| crystal | space group | case | theory | remark | ΔE$_{f}$ [eV atom⁻¹] | observed |
|---|---|---|---|---|---|---|
| ordered Na$_{0.8}$Li$_{0.2}$F | #139 | - | PET-MAD-S 1.6 (machine-learned potential) | - | -3.0 | - |
| YSc$_{7}$N$_{8}$ | #12 | - | PET-OMat-S (machine-learned potential) | - | -1.9 | - |
| ordered Ta$_{1.5}$Nb$_{0.5}$O$_{5}$ | #99 | - | MACE-MPA-0 (machine-learned potential) | - | -2.8 | - |
| IrMn | Pm-3m | - | PBEsol | doubtful | 0.0 | - |
| SnPb3C2Ge2 | Pmm2 | - | MACE-MPA-0 (machine-learned potential) | - | 0.8 | - |
| BiSbSe$_{2}$Te | - | 2D sheet | PBEsol | - | -0.2 | - |
| TiO$_{2}$ (titanium dioxide) | #154 | - | SevenNet-0 (machine-learned potential) | - | -3.0 | TiO2 (phase not stated): formation enthalpy -218 kcal/mol (291 K, crystalline) |
| Hf$_{2}$SnSiO$_{8}$ | #71 | - | MACE-MPA-0 (machine-learned potential) | - | -2.9 | - |
| BaSr2Pb3O9 | P-3m1 | - | PBE | - | -1.6 | - |
| SnInAg | #38 | - | r²SCAN | - | 0.1 | - |
| Mn4CoNi5 | P4/mmm | - | PBE | - | 0.0 | - |
| LiNbCl$_{6}$ (lithium hexachloroniobate) | #148 | - | PW91 | - | -1.4 | - |
| Al$_{2}$InAs$_{3}$ | #156 | - | PBEsol | - | -0.3 | - |
| MoVS$_{2}$Te$_{2}$ | #187 | - | PBE+D3(BJ) | - | -0.6 | - |
| Sc3Al2N5 | Immm | - | PBE | doubtful: it includes the strain energy of another functional's geometry | -1.6 | - |
| FeGa$_{3}$ (iron trigallide) | #136 | - | PBEsol | - | -0.3 | formation enthalpy -99.2 kJ/mol, or -0.257 eV/atom (powder, 298 K, direct synthesis calorimetry) |